Simulation summary

Calculations on Sr₃Al₂WO₉ (P3̄m1) with r2SCAN meta-GGA yield a highest phonon frequency of 861 cm-1, a mean phonon frequency of 365 cm-1, a Debye temperature of the mean phonon frequency of 700 K, a widest phonon gap of 95 cm-1, a zero point energy of 67.9 meV/atom and an isochoric specific heat at 298 K of 0.440 J/(g K).
Calculations on BaMg₄Mn₆O₁₅ (Im3̄m) with r2SCAN+U (remark: may be too low, without LO-TO splitting) yield a highest phonon frequency of 655 cm-1.
Calculations on spinel Er₂CdS₄ with r2SCAN meta-GGA yield a highest phonon frequency of 343 cm-1, a mean phonon frequency of 180 cm-1, a Debye temperature of the mean phonon frequency of 346 K, a widest phonon gap of 20 cm-1, a zero point energy of 33.5 meV/atom and an isochoric specific heat at 298 K of 0.281 J/(g K).
With r2SCAN+U, we obtain for Zn2GaV3O8 (R-3) a highest phonon frequency of 704 cm-1, a highest longitudinal phonon frequency at gamma of 684 cm-1, a mean phonon frequency of 377 cm-1, a Debye temperature of the mean phonon frequency of 723 K, a widest phonon gap of 0 cm-1 and a zero point energy of 70.1 meV/atom.
With r2SCAN+U, we obtain for La₂Ni₂O₅ (P4₂/m) a highest phonon frequency of 606 cm-1, a highest longitudinal phonon frequency at gamma of 606 cm-1, a mean phonon frequency of 326 cm-1, a Debye temperature of the mean phonon frequency of 625 K, a widest phonon gap of 0 cm-1 and a zero point energy of 60.6 meV/atom.
Calculations on MgZn2N2 (P-3m1) with r2SCAN meta-GGA yield a highest phonon frequency of 617 cm-1, a highest longitudinal phonon frequency at gamma of 611 cm-1, a mean phonon frequency of 300 cm-1, a Debye temperature of the mean phonon frequency of 575 K, a widest phonon gap of 0 cm-1 and a zero point energy of 55.7 meV/atom.
With r2SCAN meta-GGA, we obtain for AuCrSnSe₃ (Cmcm) (remark: may be too low, without LO-TO splitting) a highest phonon frequency of 261 cm-1.
Calculations on Zr₆N (P3̄1m) with r2SCAN meta-GGA yield a highest phonon frequency of 485 cm-1, a mean phonon frequency of 195 cm-1, a Debye temperature of the mean phonon frequency of 373 K, a widest phonon gap of 199 cm-1, a zero point energy of 36.2 meV/atom and an isochoric specific heat at 298 K of 0.284 J/(g K).
With r2SCAN meta-GGA, we obtain for Cu₂Mg₇O₉ (P1̄) a highest phonon frequency of 678 cm-1, a highest longitudinal phonon frequency at gamma of 678 cm-1, a mean phonon frequency of 371 cm-1, a Debye temperature of the mean phonon frequency of 713 K, a widest phonon gap of 0 cm-1 and a zero point energy of 69.1 meV/atom.
With r2SCAN+rVV10, we obtain for GaTeS3 (P21/c) a highest phonon frequency of 411 cm-1, a mean phonon frequency of 197 cm-1, a Debye temperature of the mean phonon frequency of 379 K, a widest phonon gap of 93 cm-1, a zero point energy of 36.7 meV/atom and an isochoric specific heat at 298 K of 0.385 J/(g K).
Calculations on Li₄(OH)₃Br (P2₁/m) with r2SCAN meta-GGA yield a highest phonon frequency of 3783 cm-1, a highest longitudinal phonon frequency at gamma of 3783 cm-1, a mean phonon frequency of 703 cm-1, a Debye temperature of the mean phonon frequency of 1349 K, a widest phonon gap of 2938 cm-1 and a zero point energy of 130.7 meV/atom.
With r2SCAN meta-GGA, we obtain for Na₃B₂₀ (Cmmm) a highest phonon frequency of 1262 cm-1, a mean phonon frequency of 609 cm-1, a Debye temperature of the mean phonon frequency of 1169 K, a widest phonon gap of 0 cm-1, a zero point energy of 113.3 meV/atom and an isochoric specific heat at 298 K of 1.08 J/(g K).
With r2SCAN+rVV10, we obtain for TaCl₄ (C2/m) a highest phonon frequency of 408 cm-1, a highest longitudinal phonon frequency at gamma of 408 cm-1, a mean phonon frequency of 195 cm-1, a Debye temperature of the mean phonon frequency of 373 K, a widest phonon gap of 51 cm-1 and a zero point energy of 36.2 meV/atom.
Calculations on SrMoO₄ (Cmcm) with r2SCAN meta-GGA yield a highest phonon frequency of 946 cm-1, a highest longitudinal phonon frequency at gamma of 946 cm-1, a mean phonon frequency of 352 cm-1, a Debye temperature of the mean phonon frequency of 676 K, a widest phonon gap of 411 cm-1 and a zero point energy of 65.5 meV/atom. When SrMoO4 (I41/a) is measured, the Debye temperature is 373 K (calorimetric, relaxation calorimetry).
With r2SCAN+rVV10, we obtain for Al₂GeBr₈ (C2/m) a highest phonon frequency of 461 cm-1, a highest longitudinal phonon frequency at gamma of 459 cm-1, a mean phonon frequency of 144 cm-1, a Debye temperature of the mean phonon frequency of 276 K, a widest phonon gap of 146 cm-1 and a zero point energy of 26.7 meV/atom.
Calculations on MnGa2Te3S (P1) with r2SCAN+rVV10 yield a highest phonon frequency of 333 cm-1, a highest longitudinal phonon frequency at gamma of 333 cm-1, a mean phonon frequency of 149 cm-1, a Debye temperature of the mean phonon frequency of 286 K, a widest phonon gap of 48 cm-1 and a zero point energy of 27.8 meV/atom.